formula & symmetry & case & theory & average volume per atom [Å³ per atom] & lab value \\
\hline
RuP4 & C2221 & - & SevenNet-l3i5 (machine-learned potential) & 15.7 & RuP4 (P-1): volume 15.44 Å³/atom (diffraction) \\
Ruddlesden-Popper Ba$_{2}$ZrO$_{4}$ & - & - & PET-MAD-S 1.6 (machine-learned potential) & 16.9 & volume 17.16 Å³/atom (diffraction) \\
Ga$_{8}$P$_{4}$As$_{3}$Sb & P3m1 & - & optPBE-vdW & 23.3 & - \\
magnesium cyanamide & R$\bar{3}$m & biaxially strained by -1.5% in the (11$\bar{2}$0) plane & MACE-MPA-0 (machine-learned potential) & 11.3 & - \\
MgCeNi$_{2}$P$_{2}$ & P$\bar{3}$m1 & - & hybrid DFT (HSE06) & 15.2 & - \\
In$_{7}$P$_{3}$As$_{3}$Sb & Imm2 & - & DFT (r2SCAN) & 28.2 & - \\
Ba$_{2}$Pb$_{4}$HfO$_{8}$ & I4/mmm & at p = 9 GPa & hybrid DFT (HSE06) & 17.3 & - \\
Ti2SnS3Se3 & P3m1 & -1.5% uniaxial strain along [1-100] & rev-vdW-DF2 & 21.5 & - \\
ordered PbSe$_{0.5}$Te$_{0.5}$ & Imma & - & hybrid DFT (HSE06) & 32.0 & - \\
NaLi3ZrSe2S2 & Cmm2 & - & DFT (r2SCAN) & 26.0 & - \\
LaBiS & P4/nmm & biaxially strained by -1.6% in the (001) plane & DFT (PBEsol) & 26.3 & - \\
MnRh$_{2}$Si & Fm$\bar{3}$m & - & TPSS & 13.1 & - \\